At the PBE level, Lu3Mn3Ga2Si (P-6, no. 174) (FM) shows a D(E) averaged from about 0.4 eV below to about 0.4 eV above EF of 0.884 states/eV per atom, a spin polarization near the Fermi level of -39.86 % and a maximum local spin moment of 2.653 μB.
According to r²SCAN, Co2Ti2NiCuAl6 (Pmm2, no. 25) has a D(E) averaged from about 0.4 eV below to about 0.4 eV above EF of 0.641 states/eV per atom.
At the PBEsol level, ordered Ge0.5Si0.5O2 (I41md, no. 109) ((001) in-plane biaxial strain of -1%) shows a calculated bandgap energy of 3.13 eV.
According to PBE, SrCaFeNbO6 (F-43m) (remark: doubtful: the run may have ended in a false, metastable or unconverged electronic or spin state) has a magnetic moment of 0.27 μ_B/atom.
At the PBEsol level, ZrTi2Si2Ge (Cmmm, no. 65) (at a pressure of 5 GPa) shows a D(E) averaged from about 0.2 eV below to about 0.2 eV above EF of 0.521 states/eV per atom.
At the HSE06@PBE level, Y3In4AlN8 (C222) (+4.5% uniaxial strain along [100]) shows a calculated minimum direct band gap of 1.883 eV.
According to PBEsol, Sr2ZrTiO6 (P4mm, no. 99) (remark: doubtful) has a hole eff. mass (directional harmonic avg.) of 1.321 m0.
According to PBEsol, PbHgSeTe (R3m) (remark: doubtful: it includes the strain energy of another functional's geometry) has a ΔHf of -0.20 eV/atom.
At the PBE level, tetragonal scheelite bismuth vanadate (C2/c starting geometry) shows a theoretical density of 6.838 g cm⁻³, a mean nearest-neighbor separation of 1.859 angstrom, an a-axis lattice constant of 5.171 angstrom, a c-axis lattice parameter of 11.77 angstrom and a shortest interatomic distance involving Bi of 2.453 angstrom. In experiments on it, a = 5.147, c = 11.722 Å (tetragonal scheelite type). In experiments on BiVO4 (pucherite, Pbcn), the density is 6.57 g/cm³ (calculated from X-ray cell).
According to PBE, TiFeCoNi (P4mm, no. 99) has a theoretical density of 7.480 g cm⁻³, a mean nearest-neighbor separation of 2.476 angstrom, an a-axis lattice constant of 3.035 angstrom, a c-axis lattice parameter of 5.335 angstrom and a mean Ni-site bond distance (CN = 14) of 2.693 angstrom.
At the PBEsol level, In4PAs2Sb (Cm, no. 8) shows a ΔHf of -0.14 eV/atom.
At the PET-OMAD-S (machine-learned potential) level, tantalum nitride (P-6m2, no. 187) (cell parameters taken from WN) shows a K0 of 397 GPa. When TaN (P-6m2) is measured, the bulk modulus is 351 GPa (powder, in situ high-pressure X-ray diffraction).